At the r²SCAN+rVV10 level, BaCl₆LaNa (P3̄1c, No. 163) shows a cell volume per atom of 32.1 A^3/atom.
At the r²SCAN level, alpha-cristobalite SiO2 (P41212) shows a cell volume per atom of 14.3 A^3/atom. Measurements on it find a volume of 14.36 Å³/atom (301 K, diffraction).